DFT results

Al4InP3As2 (#44), -3.6% (001) biaxial strain | GFN1-xTB (tight binding) (remark: without LO-TO splitting) | top zone-centre optical mode: 440 cm^-1
Cu2ZnSnS4 (I-4), -1.5% uniaxial strain along [001] | DFT (r2SCAN) (remark: without LO-TO splitting) | top zone-centre optical mode: 345 cm^-1; vs experiment: unstrained Cu2ZnSnS4 (I-4): highest zone-centre phonon = 352 cm⁻¹ (single crystal, polarised Raman scattering)
AuCd-type PtNb | optB86b-vdW (remark: without LO-TO splitting) | top zone-centre optical mode: 211 cm^-1
CuAgS4O10 (P-1), on the lattice of CuAgSe4O10 | MACE-MPA-0+D3(BJ) (machine-learned potential) (remark: without LO-TO splitting) | top zone-centre optical mode: 938 cm^-1
cadmium cobalt phosphide CdCo2P2 (#139), +1.5% (100) biaxial strain | hybrid DFT (HSE06) (remark: without LO-TO splitting) | top zone-centre optical mode: 498 cm^-1
Fe2TaGe (Fm-3m) | DFT (r2SCAN) (remark: without LO-TO splitting) | top zone-centre optical mode: 237 cm^-1
Al2InBAs4 (#38) | DFT (r2SCAN) (remark: without LO-TO splitting) | top zone-centre optical mode: 524 cm^-1
inverse spinel Cd2SnO4 (Imma) | DFT (r2SCAN) (remark: without LO-TO splitting) | top zone-centre optical mode: 615 cm^-1
SnScIO6 (#149) | HISS (remark: without LO-TO splitting) | top zone-centre optical mode: 747 cm^-1
rubidium potassium sodium iodide RbK2NaI4 (#10) | PET-MAD-S 1.6 (machine-learned potential) (remark: without LO-TO splitting) | top zone-centre optical mode: 132 cm^-1
ordered Ta0.5Nb0.5W3 (#123) | hybrid DFT (HSE06) (remark: without LO-TO splitting) | top zone-centre optical mode: 265 cm^-1
silver zinc indium selenide AgZn2InSe4 (#121) | DFT (PBEsol) (remark: without LO-TO splitting) | top zone-centre optical mode: 219 cm^-1
TiTaAgAl intermetallic (#47) | PET-MAD-S 1.6 (machine-learned potential) (remark: without LO-TO splitting) | top zone-centre optical mode: 319 cm^-1
CdK2SiSe4 (#82) | PET-OMat-S+D3(BJ) (machine-learned potential) (remark: without LO-TO splitting) | top zone-centre optical mode: 405 cm^-1
FeNi2Te4 (C2/m) | DFT (r2SCAN) (remark: without LO-TO splitting) | top zone-centre optical mode: 209 cm^-1
CdCu2GeS2Se2 (#42), -2.4% (001) biaxial strain | DFT (r2SCAN) (remark: without LO-TO splitting) | top zone-centre optical mode: 349 cm^-1
Ti2Sn intermetallic (#194), P = 12 GPa | DFT (r2SCAN) (remark: without LO-TO splitting) | top zone-centre optical mode: 324 cm^-1
VPd2 intermetallic (#63) | hybrid DFT (HSE06) (remark: doubtful; without LO-TO splitting) | top zone-centre optical mode: 228 cm^-1
barium tin telluride BaSnTe2 (#166) | DFT (PBEsol) (remark: without LO-TO splitting) | top zone-centre optical mode: 117 cm^-1
TaOs2In (Fm-3m) | DFT (r2SCAN) (remark: without LO-TO splitting) | top zone-centre optical mode: 198 cm^-1
Fe5Ga intermetallic (#65) | hybrid DFT (HSE06) (remark: without LO-TO splitting) | top zone-centre optical mode: 293 cm^-1
TaPd2 (Cmcm), +1.6% biaxial strain in the (001) plane | MACE-MPA-0 (machine-learned potential) (remark: doubtful; without LO-TO splitting) | top zone-centre optical mode: 196 cm^-1
γ-TaNO, -1.6% (001) biaxial strain | DFT (r2SCAN) (remark: without LO-TO splitting) | top zone-centre optical mode: 1002 cm^-1; vs experiment: unstrained TaNO (P21/c): highest zone-centre phonon = 835 cm⁻¹ (powder, Raman at ambient conditions)
zinc dioxide (ZnO2) (#205), +2% (001) biaxial strain | hybrid DFT (HSE06) (remark: without LO-TO splitting) | top zone-centre optical mode: 961 cm^-1
yttrium cobalt boride YCo3B2 (#191), P = 10 GPa | hybrid DFT (HSE06) (remark: without LO-TO splitting) | top zone-centre optical mode: 638 cm^-1
Ti6Al2O (P-3m1) | MACE-MPA-0 (machine-learned potential) (remark: without LO-TO splitting) | top zone-centre optical mode: 490 cm^-1
Sc4BiSb3Se4 (I4mm) | DFT (PBEsol) (remark: without LO-TO splitting) | top zone-centre optical mode: 251 cm^-1
scandium gallium aluminum nitride ScGa2Al2N5 (#160), -0.5% (0001) biaxial strain | HSE12 (remark: without LO-TO splitting) | top zone-centre optical mode: 832 cm^-1
stannite HgCu2GeS4 (#121), sheared by +2.25% between the [001] and [110] axes | MACE-MPA-0+D3(BJ) (machine-learned potential) (remark: without LO-TO splitting) | top zone-centre optical mode: 352 cm^-1
K2HgSnSe4 (I-42m), -3% biaxial strain in the (001) plane | DFT (PBEsol) (remark: without LO-TO splitting) | top zone-centre optical mode: 235 cm^-1
HfNiBi intermetallic (#216), -1.5% (110) biaxial strain | DFT (PBEsol) (remark: without LO-TO splitting) | top zone-centre optical mode: 203 cm^-1
Zn4SeS2Te (I-4), -1% biaxial strain in the (100) plane | DFT (PBEsol) (remark: without LO-TO splitting) | top zone-centre optical mode: 312 cm^-1